Calculated properties

Compound & Symmetry & System & Functional & Cell volume per atom [Å³/atom] & expt. \\
\hline
ordered NbWSe$_{3.5}$Te$_{0.5}$ & Cm & biaxial ε$_{∥}$ = -1.5%, (100) plane & PBE+D3(BJ) & 20.5 & - \\
Fe3CoB4 & Pm & -1.2% uniaxial strain along [010] & SevenNet-l3i5 (machine-learned potential) & 8.0 & - \\
WCo3 & Pm-3m & - & r2SCAN & 11.3 & WCo3 (P63/mmc): volume = 11.69 Å³/atom (diffraction) \\
Cs$_{2}$SnI$_{6}$ & Fm$\bar{3}$m & - & SCAN & 45.4 & volume = 43.67 Å³/atom (293 K, diffraction) \\
GaAl2N3 & P3m1 & - & PBEsol & 10.8 & - \\
HfSiO$_{4}$ & P$\bar{4}$m2 & - & PBE & 10.5 & HfSiO4 (I41/amd): volume = 10.73 Å³/atom (diffraction) \\
ordered SnHgSe$_{1.5}$Te$_{0.5}$ & Pmmm & - & PBE & 27.3 & - \\
Cs$_{2}$SnF$_{6}$ & Fm$\bar{3}$m & - & r2SCAN & 21.4 & - \\
YBaCuFeO5 & P4mm & -0.5% biaxial strain in the (001) plane & PET-OMat-S (machine-learned potential) & 13.5 & - \\
CsMgCl$_{3}$ & P6$_{3}$/mmc & - & PET-OMat-S (machine-learned potential) & 30.1 & - \\
SrHf$_{5}$ & P2/m & +1.5% [010] uniaxial strain & r2SCAN & 25.4 & - \\
As & Pm$\bar{3}$m & - & PBE & 20.4 & As (R-3m): volume = 21.52 Å³/atom (299 K, diffraction) \\
CsMnZn$_{3}$F$_{9}$ & P$\bar{6}$c2 & - & PBE+U & 20.2 & - \\
WC-type MoP & - & - & PBE & 14.5 & volume = 14.35 Å³/atom (diffraction) \\
tetrataenite (FeNi) & - & - & SevenNet-0 (machine-learned potential) & 11.3 & volume = 11.49 Å³/atom (diffraction) \\
FeSe & P6$_{3}$/mmc & alternating spin-up and spin-down (10$\bar{1}$0) planes & PBEsol & 15.1 & FeSe (P63/mmc): volume = 17.02 Å³/atom (diffraction) \\
FePtP & P-62m & - & PBE & 14.0 & - \\
Ni$_{3}$Bi$_{4}$O$_{6}$F$_{6}$ & I$\bar{4}$3m & - & PBE+U & 15.1 & - \\
Cu$_{2}$Sb$_{2}$Te$_{5}$ & P$\bar{3}$m1 & - & PBE+D3(BJ) & 25.5 & - \\
Ti$_{4}$MoN$_{5}$ & R$\bar{3}$m & biaxial ε$_{∥}$ = -2%, (0001) plane & PET-OMat-S (machine-learned potential) & 9.5 & - \\
HfSeTe & P6$_{3}$mc & - & PBE+D3(BJ) & 26.7 & - \\
rock-salt ScN & Fm-3m & - & PBEsol & 11.2 & volume = 10.94 Å³/atom (diffraction) \\
AlVO$_{4}$ & I$\bar{4}$m2 & biaxial ε$_{∥}$ = -0.5%, (100) plane & PW91 & 10.4 & - \\
ordered Cs$_{0.5}$Na$_{0.5}$Cl & R$\bar{3}$m & biaxial ε$_{∥}$ = -1.5%, (0001) plane & LDA & 28.1 & - \\